Simulation summary

At the DFT (r2SCAN) level, Ni₂GeO₄ (nickel orthogermanate) (Fd3̄m) (+2% equibiaxial strain in (001)) (remark: without LO-TO splitting) shows a highest Γ-point phonon frequency of 719 cm^-1. At the vdW-DF3-opt1 level, Hf₅Cr (Cmmm) shows a density of states N(E) averaged over approximately EF ± 0.2 eV of 1.177 states/eV per atom. According to PBEsol+SOC, FePbF6 (Fm-3m) has a density of states N(E) averaged over approximately EF ± 0.2 eV of 0.177 states/eV per atom, a maximum spin magnetic moment on a single atom of 3.760 μ_B and a largest orbital moment magnitude on any atom of 0.017 μ_B. According to DFT-PBEsol, Sr₄OSe₃ (R3̄m) has a formation energy of -2.1 eV/atom. According to PET-OMat-S (machine-learned potential), NbAu₃ (Pmmn) has a minimum optical phonon frequency ω_min at the Γ point (imaginary modes negative) of 56.39 cm^-1. According to DFT-PBEsol, PtCu (P4/mmm) (at the lattice parameters of PtPd) has a density of states N(E) averaged over approximately EF ± 0.2 eV of 1.091 states/eV per atom, an average band velocity magnitude at EF of 3.525 10⁵ m/s, a direction-averaged ωp of 6.267 eV, an in-plane Drude plasma frequency of 6.745 eV, a c-axis Drude plasma frequency of 5.178 eV and a direction-averaged ρλ of 7.394 10⁻¹⁶ Ω m². At the DFT-PBEsol level, CuAu-ordered GaAlN2 (P-4m2) (+3.38% shear strain between [100] and [001]) shows a strain energy of 6.319 meV atom⁻¹ and a σ_shear of 5.473 GPa. According to PET-OMat-S (machine-learned potential), tetragonal SiS2 (I-42d) (+1.6% biaxial strain in the (001) plane, other dimensions held) (remark: without LO-TO splitting) has a highest Γ-point phonon frequency of 521 cm^-1. Measurements on unstrained SiS2 (bulk chain structure of edge-sharing tetrahedra, Ibam) find a highest zone-centre phonon of 630 cm⁻¹ (Raman).